DFT results

r2SCAN predicts that Ce2NiAs2 (P6_3/mmc) (remark: the magnetic order is undecided) has a highest magnetic moment on any atom of 0.92 μ_B, a magnetisation μ_0M of 0.20 T, a magnitude of the spin polarisation of the Fermi-level density of states of 78 % and an energy advantage of parallel spin alignment over the best alternative arrangement of 1 meV per magnetic atom. r2SCAN predicts that GdVWO6 (Pc) has a highest magnetic moment on any atom of 6.85 μ_B, a magnetisation μ_0M of 0.00 T and an energy advantage of parallel spin alignment over the best alternative arrangement of -27 meV per magnetic atom. r²SCAN+U predicts that LaNiO2(OH) (Pmc2_1) has a highest magnetic moment on any atom of 1.64 μ_B, a magnetisation μ_0M of 0.00 T and an energy advantage of parallel spin alignment over the best alternative arrangement of -77 meV per magnetic atom. r2SCAN predicts that FeBe5 (P-3m1) has a highest magnetic moment on any atom of 2.38 μ_B, a magnetisation μ_0M of 0.50 T, a magnitude of the spin polarisation of the Fermi-level density of states of 14 % and an energy advantage of parallel spin alignment over the best alternative arrangement of 22 meV per magnetic atom. r²SCAN+U predicts that Li3V7O10 (P1) has a highest magnetic moment on any atom of 1.98 μ_B and an energy advantage of parallel spin alignment over the best alternative arrangement of -182 meV per magnetic atom. r²SCAN+U gives TlCrCl3 (Cc) a highest magnetic moment on any atom of 3.44 μ_B, a magnetisation μ_0M of 0.00 T and an energy advantage of parallel spin alignment over the best alternative arrangement of -13 meV per magnetic atom. r2SCAN gives U3SiN (Pm-3m) a highest magnetic moment on any atom of 1.61 μ_B, a magnetisation μ_0M of 0.00 T, a magnitude of the spin polarisation of the Fermi-level density of states of 0.0 % and an energy advantage of parallel spin alignment over the best alternative arrangement of -40 meV per magnetic atom. r2SCAN gives NbCo3Pt4 (P4/mmm) a highest magnetic moment on any atom of 2.24 μ_B, a magnetisation μ_0M of 0.61 T, a magnitude of the spin polarisation of the Fermi-level density of states of 33 % and an energy advantage of parallel spin alignment over the best alternative arrangement of 17 meV per magnetic atom. r²SCAN+rVV10 gives monoclinic double perovskite Sr2CrSbO6 (C2/m) a highest magnetic moment on any atom of 2.39 μ_B, a magnetisation μ_0M of 0.00 T and an energy advantage of parallel spin alignment over the best alternative arrangement of -1 meV per magnetic atom. Experimentally, Sr2CrSbO6 (P-1) has an ordered moment of 2.368 μB (for Cr, 2 K, neutron powder diffraction). r²SCAN+U predicts that RbBaNiO3 (P21/m) has a highest magnetic moment on any atom of 1.79 μ_B, a magnetisation μ_0M of 0.00 T and an energy advantage of parallel spin alignment over the best alternative arrangement of -232 meV per magnetic atom. r2SCAN predicts that VH2 (P6_3/mmc) has a highest magnetic moment on any atom of 0.77 μ_B, a magnetisation μ_0M of 0.00 T and a magnitude of the spin polarisation of the Fermi-level density of states of 0.0 %. r2SCAN predicts that GdSc2Be3Si3 (P-6m2) has a highest magnetic moment on any atom of 7.17 μ_B, a magnetisation μ_0M of 0.00 T, a magnitude of the spin polarisation of the Fermi-level density of states of 0.0 % and an energy advantage of parallel spin alignment over the best alternative arrangement of -4 meV per magnetic atom. r²SCAN+U gives FeO (P2_1/c) a highest magnetic moment on any atom of 3.41 μ_B, a magnetisation μ_0M of 0.00 T and an energy advantage of parallel spin alignment over the best alternative arrangement of -28 meV per magnetic atom. Measurements on FeO (Fm-3m) find an ordered moment of 4.03 μB (for Fe, for the composition Fe₀.₉₉O, at 8 K, by neutron diffraction, on a powder). r²SCAN+U predicts that CrVCl4 (P2/m) has a highest magnetic moment on any atom of 3.48 μ_B, a magnetisation μ_0M of 0.00 T and an energy advantage of parallel spin alignment over the best alternative arrangement of -8 meV per magnetic atom. r²SCAN+rVV10 predicts that FeAl2S4 (P-3m1) (remark: the magnetic order is undecided) has a highest magnetic moment on any atom of 3.47 μ_B. r²SCAN+rVV10 predicts that Tl3Cu2O4Br (P4/mmm) has a highest magnetic moment on any atom of 0.49 μ_B, a magnetisation μ_0M of 0.00 T and an energy advantage of parallel spin alignment over the best alternative arrangement of -57 meV per magnetic atom.